Calculated properties

Task: estimate the HSE06, on the structure from r2SCAN+U, of the electrons alone, at long wavelengths result for KBaGdMo3O12 (space group Cc).
Answer: refractive index 1.842 and birefringence Δn 0.041

Task: estimate the HSE06, on the structure from r2SCAN+U, of the electrons alone, at long wavelengths result for cubic Sc<sub>3</sub>VO<sub>6</sub> (space group #206).
Answer: refractive index 2.026 and birefringence Δn 0.000

Task: estimate the HSE06, on the structure from r2SCAN+U, of the electrons alone, at long wavelengths result for monoclinic CaLaCrTiO<sub>6</sub> (space group #4).
Answer: refractive index 2.234 and birefringence Δn 0.034

Task: estimate the r2SCAN, of the electrons alone, at long wavelengths result for β-MgMoO<sub>4</sub>.
Answer: refractive index 1.779 and birefringence Δn 0.029
When it is measured, the refractive index is 1.84 (powder, at 589 nm, greatest principal value, grain immersion in white light).

Task: estimate the HSE06, on the structure from r2SCAN+U, of the electrons alone, at long wavelengths result for cubic CaCu<sub>3</sub>Sn<sub>4</sub>O<sub>12</sub> (space group #204).
Answer: refractive index 2.059 and birefringence Δn 0.000

Task: estimate the r2SCAN, of the electrons alone, at long wavelengths result for Ca2Ti3O8 (space group C2/m).
Answer: refractive index 2.109 and birefringence Δn 0.323

Task: estimate the HSE06, of the electrons alone, at long wavelengths result for BiTiNbO6 (space group Pna21).
Answer: refractive index 2.408 and birefringence Δn 0.040

Task: estimate the HSE06, of the electrons alone, at long wavelengths result for tetragonal La<sub>3</sub>Si<sub>6</sub>N<sub>11</sub> (space group #100).
Answer: refractive index 2.200 and birefringence Δn 0.067